crystal  space group  method  result  experiment
Sr2P2O7  Pnma  r2SCAN  ε_inf 2.57; vibrational part of the static dielectric constant 6.38; refractive index n 1.60; double refraction 0.015; below-bandgap Fresnel reflectance 0.054; electronic polarizability 13.0 Å³ per formula unit  -
Cs2UO2Br4  P2_1/c  r2SCAN and r2SCAN+rVV10  ε_inf 3.07; vibrational part of the static dielectric constant 2.68; refractive index n 1.75; double refraction 0.107; below-bandgap Fresnel reflectance 0.075; electronic polarizability 28.8 Å³ per formula unit  -
MnP2O7  P-1  r2SCAN+U and HSE06  ε_inf 3.64; vibrational part of the static dielectric constant 4.45; refractive index n 1.91; double refraction 0.166; below-bandgap Fresnel reflectance 0.098; electronic polarizability 13.2 Å³ per formula unit  -
C5H12CdCl3N  Cc  r2SCAN and r2SCAN+rVV10  ε_inf 2.79; vibrational part of the static dielectric constant 1.88; refractive index n 1.67; double refraction 0.048; below-bandgap Fresnel reflectance 0.063; electronic polarizability 20.5 Å³ per formula unit  -
MnHfSb2O8  Cmmm  HSE06  ε_inf 4.06; refractive index n 2.01; double refraction 0.148; below-bandgap Fresnel reflectance 0.113; electronic polarizability 17.4 Å³ per formula unit  -
orthorhombic perovskite NaZnF3  -  r2SCAN  ε_inf 2.19; vibrational part of the static dielectric constant 6.92; refractive index n 1.48; double refraction 0.002; below-bandgap Fresnel reflectance 0.037; electronic polarizability 3.92 Å³ per formula unit  refractive index = 1.44 (powder, at 589 nm, grain immersion in white light)
Ca4Al3CrSiBO14  P1  HSE06  ε_inf 2.96; refractive index n 1.72; double refraction 0.016; below-bandgap Fresnel reflectance 0.070; electronic polarizability 27.4 Å³ per formula unit  -
CaSnO2S  P4mm  r2SCAN  ε_inf 4.45; vibrational part of the static dielectric constant 5.60; refractive index n 2.11; double refraction 0.171; below-bandgap Fresnel reflectance 0.127; electronic polarizability 10.9 Å³ per formula unit  -
SrZnOS  P63mc  HSE06  ε_inf 4.18; refractive index n 2.05; double refraction 0.160; below-bandgap Fresnel reflectance 0.118; electronic polarizability 9.42 Å³ per formula unit  -
RuPSe  P2_1/c  r2SCAN  ε_inf 18.7; vibrational part of the static dielectric constant 7.63; refractive index n 4.32; double refraction 0.152; below-bandgap Fresnel reflectance 0.390; electronic polarizability 10.0 Å³ per formula unit  -
Cu2MgMn3O8  P4332  PBEsol+U  ε_inf 8.47; vibrational part of the static dielectric constant 5.14; refractive index n 2.91; double refraction 0.000; below-bandgap Fresnel reflectance 0.239; electronic polarizability 24.5 Å³ per formula unit  -
CaTcO3  Pnma  r2SCAN and HSE06  ε_inf 5.97; vibrational part of the static dielectric constant 14.7; refractive index n 2.44; double refraction 0.041; below-bandgap Fresnel reflectance 0.176; electronic polarizability 8.62 Å³ per formula unit  -